DFT results

SbFeO3 (R3c) by PBE+U => electron effective mass m* 3.09 m0
ordered AlAs0.5Sb0.5 (R3m) by LAK => volume per atom 27.1 Å³/atom
ScNbGa4 (F222) by r2SCAN => N(E) within ~0.2 eV of EF 0.647 states/eV per atom
ordered SnS0.8Se0.2 (Immm), +2% biaxial strain in the (001) plane by TPSS => volume per atom 25.8 Å³/atom
Ga3AlN3P (P3m1), -0.75% biaxial strain in the (0001) plane by PBE => N(E) within ~0.2 eV of EF 0.061 states/eV per atom, E_strained − E_unstrained 1.368 meV per atom, mean in-plane stress σ∥ (positive = tensile) -2.110 GPa
molybdenum cobalt germanide (MoCo3Ge4) (R3) by PBEsol => volume per atom 13.0 Å³/atom
tantalum phosphide (TaP) (P-6m2), +2.4% biaxial strain in the (0001) plane by r2SCAN => N(E) within ~0.2 eV of EF 0.158 states/eV per atom, Fermi-surface average of vF 4.270 10⁵ m/s, E_strained − E_unstrained 18.07 meV per atom, mean in-plane stress σ∥ (positive = tensile) 7.472 GPa
intermetallic LaZnSn (Ima2), -1.6% uniaxial strain along [010] by PBEsol => unit cell dimension a 4.656 Å, unit-cell edge length b 7.897 Å, unit cell dimension c 8.195 Å, crystallographic density Dx 7.120 g cm⁻³, average nearest-neighbor distance 2.784 Å, shortest bond length from Zn to its first coordination sphere 2.510 Å
Ga2S3, sheet by HSE06@PBE => computed electronic band gap 1.25 eV
CdHgAsI (R3m), +1.5% biaxial strain in the (11-20) plane by PBE => volume per atom 36.0 Å³/atom
Cs3Cl2Br (P-6m2) by PET-MAD-S 1.6 (machine-learned potential) => elastic constant C44 8.57 GPa
tin silicide (SnSi5) (P3m1), +1.2% biaxial strain in the (0001) plane by HSE06 => computed electronic band gap 0.87 eV
Li2TiO3 (Immm) by PBEsol => Debye temperature ΘD from the average sound velocity 841.3 K
LiOH (P4/nmm) by GW (G0W0 from PBE) => computed minimum direct band gap 7.495 eV
neodymium nickel carbide (NdNi3C) (Pm-3m), at 1.5 GPa by SevenNet-l3i5 (machine-learned potential) => volume per atom 12.8 Å³/atom
lead tin ruthenium oxide (Pb2SnRuO6) (P4/mmm) by SevenNet-0 (machine-learned potential) (remark: without LO-TO splitting) => highest-frequency Γ mode without LO–TO splitting 721 cm^-1
Ga3PAs2 (P3m1), P3m1 order with 17% unlike pairs by PET-OMAD-S (machine-learned potential) => volume per atom 21.8 Å³/atom
strontium niobium titanium oxide (Sr2NbTiO6) (P4/mmm) by PBEsol => N(E) within ~0.2 eV of EF 0.194 states/eV per atom
Zr3Ge3N8 (R3) by PET-OMAD-S (machine-learned potential) (remark: without LO-TO splitting) => highest-frequency Γ mode without LO–TO splitting 790 cm^-1
hcp Fe (P6_3/mmc), +1.5% biaxial strain in the (0001) plane by PBEsol => N(E) within ~0.2 eV of EF 1.228 states/eV per atom, Fermi-surface average of vF 3.664 10⁵ m/s, E_strained − E_unstrained 8.975 meV per atom, mean in-plane stress σ∥ (positive = tensile) 9.620 GPa
intermetallic CdBi2 (P6/mmm) by PET-OMAD-S (machine-learned potential) => formation energy 0.06 eV per atom
intermetallic TiAl (P-6m2) by PBEsol => lowest optical phonon frequency at Γ (imaginary shown as negative) 182.6 cm^-1
scandium indium nitride (Sc5InN6) (P2/m) by PBE => incompressibility 192 GPa
ordered Cd0.5Zn0.5F2 (I4_1/amd) by HSE06@PBE => computed electronic band gap 5.00 eV
intermetallic Ag2NiSn (Pmmn), at 20 GPa by PBEsol => longest Ni–X distance (X = first-shell neighbor) 2.809 Å, volume change -11.13 %
TaNb2CN2 (Immm), +3% biaxial strain in the (001) plane by PBEsol => volume per atom 11.1 Å³/atom
ordered Sb2Se1.5Te1.5, 2D sheet, -3% biaxial strain in its plane by LDA => computed minimum direct band gap 0.655 eV
ordered GaP0.5As0.5 (Pm), +1.2% biaxial strain in the (010) plane by HSE06@PBE => computed electronic band gap 1.79 eV [measured: unstrained GaP0.5As0.5 (alloy, F-43m): band gap 2.0 eV (300 K)]
gamma-MgAgSb, +1.2% biaxial strain in the (001) plane by PBE => N(E) within ~0.2 eV of EF 0.165 states/eV per atom, Fermi-surface average of vF 7.077 10⁵ m/s
intermetallic TiCu (R-3m) by EAM (force field) (remark: doubtful: it relaxed to a cell whose proportions differ from the given one's by over 8%) => VRH shear modulus G 29.02 GPa, E_Hill 78.65 GPa, elastic constant C11 159.9 GPa, elastic constant C12 71.08 GPa, elastic constant C13 51.76 GPa, elastic constant C33 147.3 GPa [measured: TiCu (amorphous): Young's modulus 98.6 GPa]
chromium antimonide (CrSb2) (Pnnm) by LDA => volume per atom 20.9 Å³/atom [measured: volume 22.59 Å³/atom (diffraction)]
copper cobalt aluminum oxide (CuCo2AlO4) (C2/m) by PBE => N(E) within ~0.2 eV of EF 0.344 states/eV per atom